{"formula": "CaCdZnS3", "sg": "P3m1", "case": "-1% biaxial strain in the (0001) plane", "xc": "HSE06 hybrid DFT", "calculated band gap [eV]": 2.41}
{"formula": "Ir11Ni", "sg": "P-6m2", "case": "at 6 GPa", "xc": "r2SCAN meta-GGA", "density of states within about 0.4 eV of the Fermi level [states/eV per atom]": 1.168}
{"formula": "La3Ti2N3O4", "sg": "I-4m2", "xc": "DFT (PBE)", "calculated band gap [eV]": 1.04}
{"formula": "CdHg5Te6", "sg": "P31m", "xc": "DFT (PBEsol)", "lowest optical phonon at the zone centre (negative if imaginary) [cm⁻¹]": 18.01}
{"formula": "1T-hafnium(IV) sulfide", "case": "+1% uniaxial strain along [11-20]", "xc": "HSE06@PBE", "calculated smallest direct gap [eV]": 2.781}
{"formula": "cubic sodium monoxide", "sg": "Pn-3m", "xc": "DFT-LDA", "remark": "without LO-TO splitting", "highest zone-center phonon [cm⁻¹]": 466}
{"formula": "cubic barium indium niobate", "sg": "Fm-3m", "xc": "LAK", "volume [Å³ per atom]": 14.9}
{"formula": "hexagonal tungsten triselenide", "sg": "P6/mmm", "xc": "DFT (PBE)", "density of states within about 0.4 eV of the Fermi level [states/eV per atom]": 0.719}
{"formula": "orthorhombic FeMn5As4", "sg": "Cmc21", "xc": "DFT (PBE)", "lattice constant a [Å]": 3.456, "lattice constant b [Å]": 13.11, "lattice constant c [Å]": 12.72}
{"formula": "tetragonal ordered Hf0.5Ti0.5O2", "sg": "I-4m2", "xc": "DFT-LDA", "lattice constant a [Å]": 3.850, "lattice constant c [Å]": 9.955, "density [g/cm³]": 6.535, "mean distance to the nearest neighbour [Å]": 1.963, "shortest distance from O to its first shell of neighbours [Å]": 1.953, "longest distance from O to its first shell of neighbours [Å]": 2.122, "expt.": "Hf0.5Ti0.5O2 (Pbcn): density 7.21 g/cm³"}
{"formula": "rhombohedral AlIn3P2Sb2", "sg": "R3m", "case": "+0.5% uniaxial strain along [11-20]", "xc": "SevenNet-l3i5+D3(BJ) (machine-learned potential)", "energy relative to the unstrained cell [meV/atom]": 0.111, "uniaxial stress, positive in tension [GPa]": 0.257}
{"formula": "tetragonal Hf2SnSrO6", "sg": "P4/mmm", "case": "at 4 GPa", "xc": "DFT (PBEsol)", "volume [Å³ per atom]": 13.4}
{"formula": "rhombohedral ordered Hf0.5Zr0.5O2", "sg": "R-3m", "case": "at 2 GPa", "xc": "DFT (PBEsol)", "change in volume [%]": -0.748}
{"formula": "monoclinic diindium trioxide", "sg": "C2/m", "case": "-1% biaxial strain in the (100) plane", "xc": "r2SCAN+D4", "electron effective mass [electron masses]": 0.19, "expt.": "unstrained In2O3 (cubic, Ia-3): electron mass 0.3 m_e"}
{"formula": "orthorhombic ordered AlP0.25As0.75", "sg": "Amm2", "xc": "MACE-MPA-0 (machine-learned potential)", "volume [Å³ per atom]": 22.7}
{"formula": "orthorhombic perovskite cadmium metastannate", "xc": "HSE06@PBE", "calculated band gap [eV]": 2.54, "expt.": "band gap 3.0 eV (powder)"}
{"formula": "tetragonal TaFeNaO4", "sg": "P4322", "xc": "PBE+U", "volume [Å³ per atom]": 12.7}
{"formula": "rhombohedral germanium(II) selenide", "sg": "R3m", "xc": "DFT-LDA", "volume [Å³ per atom]": 22.0, "expt.": "GeSe (Pnma): volume 22.91 Å³/atom (diffraction)"}
{"formula": "orthorhombic ordered AgCl0.6I0.4", "sg": "Immm", "xc": "DFT (PBEsol)", "shear modulus (Hill average) [GPa]": 9.94, "Young's modulus (Hill average) [GPa]": 28.02, "Poisson's ratio (Hill average)": 0.410, "longitudinal speed of sound in a polycrystal [km/s]": 3.154, "transverse speed of sound in a polycrystal [km/s]": 1.233}
{"formula": "hexagonal V3TaC4", "sg": "P-6m2", "case": "on the lattice of TaNb3C4", "xc": "revPBE", "density of states within about 0.2 eV of the Fermi level [states/eV per atom]": 0.749}
{"formula": "orthorhombic ZrAl2O5", "sg": "Cmcm", "case": "+1% biaxial strain in the (001) plane", "xc": "rev-vdW-DF2", "calculated band gap [eV]": 4.81}
{"formula": "fcc iridium", "sg": "Fm-3m", "xc": "r2SCAN meta-GGA", "bulk modulus [GPa]": 378, "expt.": "bulk modulus 355 GPa (fcc)"}
{"formula": "hexagonal close-packed elemental manganese", "xc": "r2SCAN meta-GGA", "remark": "doubtful", "mean Fermi velocity [10⁵ m/s]": 3.001}
{"formula": "K3NaS2O8", "sg": "P-3m1", "xc": "GLLB-SC", "electron effective mass [electron masses]": 0.57}